Calculations on Ti3Ni20P6 (R3m) with r2SCAN, from the Fermi surface yield an average plasma frequency ωp of 1.36 eV.

With r2SCAN, from the Fermi surface, we obtain for Mo2N (P6_3/mmc) an average plasma frequency ωp of 5.09 eV.

With r2SCAN, from the Fermi surface, we obtain for LuScTe2 (P-3m1) an average plasma frequency ωp of 3.21 eV.

Calculations on Bi3Se4 (R-3m) with r2SCAN+rVV10, from the Fermi surface yield an average plasma frequency ωp of 3.10 eV.

Calculations on Pd2Ga2Al (P-3m1) with r2SCAN, from the Fermi surface yield an average plasma frequency ωp of 5.85 eV.

With r2SCAN, from the Fermi surface, we obtain for Zr5Te4 (I4/m) an average plasma frequency ωp of 2.46 eV.

With r2SCAN+rVV10, from the Fermi surface, we obtain for BiInSe2 (P4/mmm) an average plasma frequency ωp of 5.07 eV.

Calculations on TcGe (P2_13) with r2SCAN, from the Fermi surface yield an average plasma frequency ωp of 2.91 eV.

Calculations on TiNb (Cmmm) with r2SCAN, from the Fermi surface yield an average plasma frequency ωp of 6.50 eV.

Calculations on SrGaO3 (Pm-3m) with r2SCAN, from the Fermi surface yield an average plasma frequency ωp of 2.80 eV.

Calculations on Hf3TaC4 (Pm-3m) with r2SCAN, from the Fermi surface yield an average plasma frequency ωp of 5.33 eV.

Calculations on NaSrCl4 (I4_1/amd) with r2SCAN, from the Fermi surface yield an average plasma frequency ωp of 1.85 eV.

Calculations on Ba6PdPt2 (P-3m1) with r2SCAN+rVV10, from the Fermi surface yield an average plasma frequency ωp of 2.37 eV.

With r2SCAN, from the Fermi surface, we obtain for LiAu2Ge (Fm-3m) an average plasma frequency ωp of 5.60 eV.

With r2SCAN+rVV10, from the Fermi surface, we obtain for KTlSn2O6 (Fm-3m) an average plasma frequency ωp of 2.87 eV.

Calculations on PaOs2 (Fd-3m) with r2SCAN, from the Fermi surface yield an average plasma frequency ωp of 3.80 eV.

With r2SCAN, from the Fermi surface, we obtain for KSr3Ti2Ta2O12 (R-3m) an average plasma frequency ωp of 1.84 eV.

Calculations on Ba3N (P63/mcm) with r2SCAN+rVV10, from the Fermi surface yield an average plasma frequency ωp of 2.58 eV.

Calculations on Rb6PdH2 (C2/m) with r2SCAN+rVV10, from the Fermi surface yield an average plasma frequency ωp of 2.06 eV.

Calculations on Ta4GeSi7 (P3212) with r2SCAN, from the Fermi surface yield an average plasma frequency ωp of 3.25 eV.

With r2SCAN, from the Fermi surface, we obtain for Cu4Si (I4/m) an average plasma frequency ωp of 7.39 eV.

Calculations on rock salt HfN with r2SCAN, from the Fermi surface yield an average plasma frequency ωp of 9.34 eV. When HfN (Fm-3m) is measured, the plasma energy is 8.01 eV (film, 295 K, Drude-Lorentz fit to published optical spectra).

Calculations on Zn3GaAl4 (P3m1) with r2SCAN, from the Fermi surface yield an average plasma frequency ωp of 8.59 eV.

With r2SCAN+rVV10, from the Fermi surface, we obtain for In3Se4 (C2/m) an average plasma frequency ωp of 3.58 eV.

With r2SCAN+rVV10, from the Fermi surface, we obtain for Cu3Sn (P6_3/mmc) an average plasma frequency ωp of 7.34 eV.

With r2SCAN+rVV10, from the Fermi surface, we obtain for SnSb5Te4 (I4/mmm) an average plasma frequency ωp of 7.03 eV.

Calculations on Y4RuGe8 (P-1) with r2SCAN, from the Fermi surface yield an average plasma frequency ωp of 2.09 eV.

Calculations on CaScHg2 (Fm-3m) with r2SCAN, from the Fermi surface yield an average plasma frequency ωp of 5.33 eV.

With r2SCAN, from the Fermi surface, we obtain for Ga3Al4 (R-3m) an average plasma frequency ωp of 9.39 eV.

With r2SCAN+rVV10, from the Fermi surface, we obtain for Cd3In (Pm-3m) an average plasma frequency ωp of 9.67 eV.

Calculations on Pd5Si3 (Pbam) with r2SCAN, from the Fermi surface yield an average plasma frequency ωp of 4.31 eV.

Calculations on TlPb6Bi3 (R-3m) with r2SCAN+rVV10, from the Fermi surface yield an average plasma frequency ωp of 6.67 eV.